TiCo6Ge6 in P6/mmm, under biaxial strain of -4.5% in the (0001) plane by PBEsol -> volume 11.7 Å³ per atom
α-lithium nitride by PBE -> volume 11.1 Å³ per atom; vs expt.: volume = 11.36 Å³/atom (diffraction)
Ta2CSi in R-3m by LAK -> volume 14.3 Å³ per atom
RuSn2 in I4/mcm, P = 5 GPa by PET-MAD-S 1.6 (machine-learned potential) -> volume 18.7 Å³ per atom; vs expt.: RuSn2 (I4/mcm) at ambient pressure: volume = 19.37 Å³/atom (diffraction)
ZrTiSi2 in Pmc2_1 by PET-OMAD-S (machine-learned potential) -> volume 16.0 Å³ per atom
Zn2SSe in P3m1, +0.5% [0001] uniaxial strain by MACE-MPA-0 (machine-learned potential) -> volume 22.0 Å³ per atom
InBP2 in R3m, +1.2% biaxial strain in the (0001) plane by PET-MAD-S 1.6 (machine-learned potential) -> volume 18.5 Å³ per atom
Cs5Cl3Br2 in Immm by optB88-vdW -> volume 43.8 Å³ per atom
AuIn2Sn2 in C2/c, +1.2% uniaxial strain along [001] by r2SCAN -> volume 25.0 Å³ per atom
La2Pd7Ni2Sb3 in Cmcm by PBE -> volume 18.8 Å³ per atom
KLiTa2O6 in R32, P = 3 GPa by PBEsol -> volume 11.7 Å³ per atom
Cs2FBr in P4/mmm by PBEsol -> volume 38.9 Å³ per atom